{"compound": "iron palladium (FePd)", "space_group": "No. 194", "method": "PBE", "mean atomic volume [Å3/atom]": 14}
{"compound": "YAgSTe", "space_group": "No. 25", "system": "+1% biaxial strain in the (001) plane", "method": "PBE0@PBE", "calculated E_gap [eV]": 1.6}
{"compound": "SrHfO2F2", "space_group": "R3m", "method": "PBEsol", "average electron effective mass [m_0]": 1.78}
{"compound": "lithium metatitanate (Li₂TiO₃)", "space_group": "No. 71", "method": "PBEsol", "bulk modulus B [GPa]": 134}
{"compound": "beta-trisilicon tetranitride", "space_group": "No. 176", "system": "+2% uniaxial strain along [0001]", "method": "PBEsol", "E_strained − E_unstrained [meV per atom]": 6.156, "uniaxial stress (tension positive) [GPa]": 9.358}
{"compound": "Ti₃C₂Ge", "space_group": "No. 194", "method": "PBE", "mass density [g/cm3]": 5.371, "⟨dNN⟩ [Å]": 2.221, "unit-cell parameter a [Å]": 3.096, "cell length c [Å]": 17.90, "average Ge-site bond length (6 nearest neighbors) [Å]": 2.765, "observed": "density 5.6 g/cm³ (312 MAX phase), a = 3.07, c = 17.76 Å"}
{"compound": "AlBNSb", "space_group": "P-6m2", "method": "LDA", "remark": "doubtful", "density of states within about 0.2 eV of the Fermi energy [states/eV per atom]": 0.077}
{"compound": "Cd3Zn5S5Se3", "space_group": "Cm", "system": "+1.6% uniaxial strain along [010], other dimensions held", "method": "PBE", "harmonic average of the effective mass of holes over crystal directions [m_0]": 0.342, "E_strained − E_unstrained [meV per atom]": 1.341, "uniaxial stress (tension positive) [GPa]": 1.367}
{"compound": "tetragonal TaRu", "method": "r2SCAN", "density of states within about 0.2 eV of the Fermi energy [states/eV per atom]": 0.912, "avg. Fermi velocity vF [10⁵ m/s]": 5.144}
{"compound": "GeSb₂Se₄", "space_group": "No. 119", "method": "r2SCAN", "remark": "doubtful: it includes the strain energy of another functional's geometry", "enthalpy of formation [eV atom⁻¹]": -0.1}
{"compound": "aluminium (Al)", "space_group": "No. 225", "method": "EAM (force field)", "longitudinal sound velocity vl (polycrystalline) [km s⁻¹]": 6.734, "S-wave velocity of the polycrystalline material [km s⁻¹]": 3.434, "ΘD (elastic) [K]": 451.0, "observed": "longitudinal speed of sound 6.26 km/s (293 K, isotropic solid), transverse speed of sound 3140 m/s, or 3.14 km/s, Debye temperature 428 K (low-temperature value)"}
{"compound": "MgNi2P", "space_group": "Pnma", "system": "+1% uniaxial strain along [001]", "method": "PBE", "calculated E_gap [eV]": 0.0}
{"compound": "InGa3Se2S2", "space_group": "P3m1", "method": "PBE+D3(BJ)", "remark": "without LO-TO splitting", "highest phonon wavenumber at q = 0 (without LO–TO splitting) [1/cm]": 330}
{"compound": "Tl-2201 (TBCCO-2201)", "space_group": "No. 139", "system": "+3% uniaxial strain along [110]", "method": "PBE", "density of states within about 0.4 eV of the Fermi energy [states/eV per atom]": 0.119, "E_strained − E_unstrained [meV per atom]": 4.039, "uniaxial stress (tension positive) [GPa]": 2.626}
{"compound": "InVS₂Se₂", "space_group": "No. 8", "system": "+1.5% uniaxial strain along [001]", "method": "LDA", "density of states within about 0.2 eV of the Fermi energy [states/eV per atom]": 0.324, "spin polarization near EF [%]": 52.77, "highest spin moment of any atom [Bohr magnetons]": 2.012}
{"compound": "AlBNAs", "space_group": "No. 25", "system": "on the lattice of GaBNAs", "method": "PBEsol", "density of states within about 0.2 eV of the Fermi energy [states/eV per atom]": 0.305, "avg. Fermi velocity vF [10⁵ m/s]": 5.890}
{"compound": "FeCo₇", "space_group": "No. 69", "method": "EAM (force field)", "mean atomic volume [Å3/atom]": 11}
{"compound": "CuGaCl₄", "space_group": "No. 65", "system": "at 2 GPa", "method": "MS2", "remark": "doubtful", "average electron effective mass [m_0]": 0.50}
{"compound": "BiIn₃O₆", "space_group": "No. 146", "system": "+2.4% biaxial strain in the (11-20) plane", "method": "PW91", "average electron effective mass [m_0]": 1.05}
{"compound": "ordered Sn₀.₅Ge₀.₂₅Si₀.₂₅O₂", "space_group": "No. 65", "method": "PBE", "calculated E_gap [eV]": 1.1}
{"compound": "Na3BiNi2O6", "space_group": "C2/m", "method": "PBE+U", "unit-cell parameter a [Å]": 5.469, "b-axis length [Å]": 9.477, "cell length c [Å]": 5.744, "cell angle beta (conventional cell) [deg]": 108.3, "observed": "a = 5.4, b = 9.352, c = 5.68 Å (diffraction refinement in C2/m, on the paper's own axes)"}
{"compound": "La₂ZrN₂S₂", "space_group": "No. 187", "method": "MACE-MPA-0 (machine-learned potential)", "mean atomic volume [Å3/atom]": 21}
{"compound": "KScSn₂O₆", "space_group": "No. 123", "system": "at 12 GPa", "method": "PBEsol", "dilatation ΔV/V [%]": -6.209}
{"compound": "Sc₄YN₅", "space_group": "No. 139", "method": "r2SCAN", "harmonic average of the effective mass of holes over crystal directions [m_0]": 0.351}